First-principles data

TaGe2 in I4/mmm, +2% uniaxial strain along [100] by LDA -> volume 15.7 Å³/atom [observed: unstrained TaGe2 (P6222): volume 15.79 Å³/atom (diffraction)]
ordered Sc0.5In0.5N in P4/mmm, tetragonal by PBEsol -> volume 11.9 Å³/atom
ordered NbW0.5Mo0.5Se4 in Pmm2, orthorhombic, uniaxially strained by -0.75% along [001] by r²SCAN+D3(BJ) -> volume 21.1 Å³/atom
In2TeS in Ima2, at 1 GPa by PBEsol -> volume 26.8 Å³/atom